DFT results

With DFT (PBE), we obtain for trigonal HfNbN2 in P3m1 a density of states within about 0.4 eV of the Fermi level of 0.349 states/eV per atom.
Calculations on tetragonal HfZrC2 in P4/mmm with DFT (PBE) (remark: doubtful: it includes the strain energy of another functional's geometry) yield an energy of formation of -0.99 eV per atom.
With rev-vdW-DF2, we obtain for neutral Ti(Nb) in rhombohedral Ti2TaNbC4 in R3m (32-atom supercell, referenced to the pure elements) (remark: doubtful: it includes the strain energy of another functional's geometry) a defect formation energy of -0.78 eV.
With r2SCAN meta-GGA, we obtain for orthorhombic Na4Ag3AuTe2Se2 in Fmm2 a volume of 23.6 Å³ per atom.
Calculations on the (001) face of Ruddlesden-Popper barium orthoplumbate in I4/mmm (19.9 Å slab) with DFT (PBEsol) yield a surface energy of 0.60 J/m².
With DFT (PBE), we obtain for orthorhombic ZrCoH3 (zirconium cobalt trihydride) in Cmcm a lattice constant a of 3.532 Å, a lattice constant b of 10.39 Å, a lattice constant c of 4.322 Å, a density of 6.415 g/cm³, a mean distance to the nearest neighbour of 1.748 Å and a shortest distance between two atoms of 1.612 Å. Experiment gives it a = 3.527, b = 10.463, c = 4.343 Å (powder, 298 K, diffraction, on the paper's own axes) and a density of 6.5 g/cm³.
With DFT-LDA, we obtain for the (100) surface of rutile VO2 in P42/mnm (6.8 Å film) a mean distance to the nearest neighbour of 1.799 Å, a distance between the film's outermost nuclei of 6.474 Å and a shortest distance between two atoms of 1.755 Å.
Calculations on YAlGa2N4 in R-3m with DFT (PBEsol) yield a volume of 10.4 Å³ per atom.
With DFT (PBEsol), we obtain for the (100) surface of RbLiS in P4/nmm (6.5 Å film) a mean distance to the nearest neighbour of 2.686 Å, a distance between the film's outermost nuclei of 4.649 Å and a shortest distance between two atoms of 2.362 Å.
Calculations on a sheet of TaWS4 in Cm (2 layers) with PBE+D3(BJ) yield a cleavage energy of 0.64 J/m².
With DFT (PBEsol), we obtain for neutral Va(Al) in cubic GaAl3N4 in P-43m (32-atom supercell, referenced to the pure elements) a defect formation energy of 9.45 eV.
Calculations on the (010) face of monoclinic HgP4 in P21/c (10.4 Å slab) with DFT-LDA yield a computed band gap of 0.43 eV.
With PET-MAD-S 1.6 (machine-learned potential), we obtain for Sn3SiGe4 in P-43m an energy of mixing from SiGe and SnGe in the F-43m structure of 29.66 meV/atom.
Calculations on the (10-10) face of trigonal CoNi2Si6 in P-3m1 (6.6 Å slab) with DFT-LDA yield a work function of 4.94 eV.
With PW91, we obtain for a (110) film of BaTe (barium monotelluride) (approximately 10 Å thick) an electron affinity of 2.53 eV.
With HSE06@PBE, we obtain for Al2SeS in R3m a computed band gap of 2.02 eV.